[MS2] YFe3 (R-3m): lattice constant a = 5.078 angstrom, cell length c = 24.019 angstrom [measured: a = 5.133, c = 24.6 Å (PuNi3 type)]
[revPBE+D3] Rb3Ti3O(PO4)3(P2O7) (Pca21): lattice constant a = 18.433 angstrom, unit-cell parameter b = 6.349 angstrom, cell length c = 14.892 angstrom [measured: a = 18.297, b = 6.304, c = 14.794 Å (orthorhombic, single crystal, 296.15 K, single-crystal XRD, on the paper's own axes)]
[vdW-DF2] δ-CsPbI3: theoretical minimum vertical gap between the valence and conduction bands = 2.34 eV
[vdW-DF-cx] Co3Sn2S2 (R-3m): lattice constant a = 5.309 angstrom, cell length c = 13.007 angstrom [measured: a = 5.369, c = 13.179 Å (shandite, hexagonal setting, powder XRD)]
[vdW-DF-cx] In4(P2S6)3 (P2_1/c): theoretical band-gap energy = 1.51 eV
[r2SCAN+D4] B1 GdAs: mean atomic volume = 25.3 Å3/atom [measured: volume = 25.08 Å³/atom (diffraction)]
[r2SCAN] rhombohedral Bi2Te3: mean atomic volume = 36.8 Å3/atom [measured: volume = 33.95 Å³/atom (diffraction)]
[revPBE+D3] Cs4Ge(P2Se6)2 (Pca21): formation energy = -0.53 eV per atom
[LAK] Hf3Si2 (P4/mbm): formation energy = -0.78 eV per atom
[PBEsol] Sc3CrO6 (R-3): site-resolved spin magnetic moment of Cr = 2.34 μB
[B3LYP] PbTaSe2 (P-6m2): Debye temperature = 195 K [measured: Debye temperature = 161 K (from the low-temperature heat capacity, on a single crystal)]
[G0W0 from PBE] Sm2O3 (C2/m), on the r2SCAN structure (remark: 4f levels left out): theoretical minimum vertical gap between the valence and conduction bands = 5.82 eV [measured: Sm2O3 (B-form, C2/m): optical gap = 5.04 eV (film, 298 K, UV absorption edge)]
[PBE0] ordered Ba0.6Sr0.4TiO3 (C2/m): optical permittivity ε_opt = 5.27
[optB86b-vdW] antifluorite Na2O: formation energy = -1.33 eV per atom [measured: formation enthalpy = -99.4 kcal/mol (anti-fluorite, 298 K)]
[r2SCAN, corrected for spin-orbit coupling] Bi2MnTe4 (R-3m): theoretical band-gap energy = 0.16 eV [measured: band gap = 0.17 eV (single crystal, 30 K, infrared interband onset)]
[rev-vdW-DF2] SrFe2As2 (I4/mmm): mean atomic volume = 18.4 Å3/atom [measured: volume = 19.04 Å³/atom (diffraction)]
[LDA] orthorhombic KClO4: formation energy = -1.01 eV per atom [measured: formation enthalpy = -432.75 kJ/mol (298 K)]
[r2SCANh] Al2W3O12 (Pbcn): theoretical minimum vertical gap between the valence and conduction bands = 6.02 eV
[r2SCAN0] NaV2O5 (Pmmn): mean atomic volume = 11.9 Å3/atom [measured: volume = 12.25 Å³/atom (295 K, diffraction)]
[r2SCAN+rVV10] EuIn2As2 (P6_3/mmc): mean atomic volume = 27.4 Å3/atom [measured: volume = 27.42 Å³/atom (90 K, diffraction)]
[RPBE] LiGaS2 (Pna2_1): formation energy = -1.00 eV per atom
[MS2] TiOBr (Pmmn): site-resolved spin magnetic moment of Ti = 0.67 μB
[PBEsol] Ni3Sn4 (C2/m): isotropic shear modulus = 55.2 GPa, isotropic Young's modulus = 143 GPa, effective isotropic Poisson ratio = 0.294, elastic constant C11 = 203 GPa, elastic constant C12 = 76.1 GPa, elastic constant C13 = 72.3 GPa [measured: shear modulus = 50 GPa (293 K, from Young's modulus and Poisson's ratio measured in compression), Young's modulus = 133.3 GPa (monoclinic), Poisson's ratio = 0.33 (monoclinic)]
[HSE06] GdPt2 (Fd-3m): site-resolved spin magnetic moment of Gd = 7.09 μB